Simulation summary

rVV10 predicts that BaTaNbO6 (Cm) (+1.5% uniaxial strain along [001]) has a theoretical Eg of 3.65 eV.

HISS gives ordered MgLaAuSi1.5Ge0.5 (C2) a theoretical Eg of 0.00 eV.

DD-r2SCANH gives Ca3CdO4 (Pmmm) (ε_biax = -1.5% in the (001) plane) a theoretical Eg of 4.90 eV.

GGA-PBEsol predicts that LaAuZn2Ga (I-4m2) has a theoretical Eg of 0.00 eV.

r2SCAN+D3(BJ) gives PtCl3I (C2/m) (+1.2% biaxial strain in the (001) plane) (remark: doubtful: this method may have relaxed the cell to another structure than the given one) a theoretical Eg of 0.56 eV.

HSE gives LiSi2P3 (Imm2) (+1.5% shear, axes [001] and [100]) a theoretical Eg of 0.77 eV.

r²SCAN gives SrAu2O2 (I41/amd) a theoretical Eg of 1.82 eV.

HSE12s predicts that LaRuZnB2 (I-4m2) has a theoretical Eg of 0.00 eV.

HSE gives YInH6 (R-3m) a theoretical Eg of 0.00 eV.

DFT-LDA predicts that CsCl-type CsBr has a theoretical Eg of 4.52 eV. In the lab, CsBr (Pm-3m) shows a band gap of 7.3 eV.

HSE12s gives Ta2Nb7 (C2/m) (biaxially strained by +2% in the (100) plane, cell otherwise fixed) a theoretical Eg of 0.00 eV.

HSE06+D3(BJ) gives C2H3AgClN (P21/m) (at a pressure of 4.5 GPa) a theoretical Eg of 4.14 eV.

HSE gives B1 GaN a theoretical Eg of 1.87 eV. As measured, GaN (hexagonal, P63mc) has a band gap of 3.4 eV.

DD-RSH-CAM gives YScO3 (Imma) a theoretical Eg of 6.43 eV. When YScO3 (phase not stated) is measured, the band gap is 5.8 eV (film, co-sputtered on Ge).

r2SCAN+D3(BJ)-ATM predicts that BeZn3Te4 (P-4m2) (ε_biax = +2.4% in the (100) plane) has a theoretical Eg of 1.85 eV.

r²SCAN predicts that ordered SrAuAs0.25P0.75 (Imm2) has a theoretical Eg of 0.31 eV.

HSE gives RuAl3 (Pm-3n) a theoretical Eg of 0.00 eV.

HSE predicts that ordered Ga0.75Al0.25Sb (Amm2) has a theoretical Eg of 0.88 eV.

PBEsol+D3(BJ) predicts that NaAgAl2S4 (I-4) (ε_biax = +1% in the (001) plane) has a theoretical Eg of 2.21 eV.

HSE predicts that ordered CaSn0.5Ge0.5P2 (I-4) has a theoretical Eg of 1.72 eV.

AM05 gives γ-TeO2 (-3.6% [100] uniaxial strain, lateral dimensions fixed) a theoretical Eg of 2.92 eV. As measured, unstrained TeO2 (P41212) has an optical gap of 3.5 eV.

HSE gives ordered Ga0.25Al0.75P0.5Sb0.5 (R3m) (+3.6% shear, axes [11-20] and [1-100]) a theoretical Eg of 0.39 eV.

PBEsol0 gives TaNSe (R-3m) a theoretical Eg of 1.28 eV.

r2SCAN+rVV10 predicts that Sr4Ta2O9 (P63/m) has a theoretical Eg of 4.84 eV. Measurements on Sr4Ta2O9 (cubic) find a band gap of 4.81 eV (powder).

HSE gives ordered In0.125Ga0.5Al0.375N (R3m) a theoretical Eg of 2.31 eV.

HISS predicts that CSi3 (P3m1) has a theoretical Eg of 0.00 eV.

DFT-LDA gives Bi2Se3 (R-3c) a theoretical Eg of 0.60 eV. In experiments on Bi2Se3 (R-3m), the band gap is 0.3 eV (298 K).

HISS predicts that Ca4O3S (I-42m) (at a pressure of 12 GPa) has a theoretical Eg of 5.81 eV.

HSE predicts that Ti2Ru3PtAl2 (P4/mmm) has a theoretical Eg of 0.00 eV.

DFT-LDA predicts that Ge6SSeTe4 (P3m1) (ε_biax = -3% in the (0001) plane) has a theoretical Eg of 0.00 eV.

r²SCAN gives Zr2PdZn3In2 (P-4m2) a theoretical Eg of 0.00 eV.

HSE gives Al2S3 (Cc) a theoretical Eg of 3.66 eV. When Al2S3 (P61) is measured, the band gap is 4.1 eV.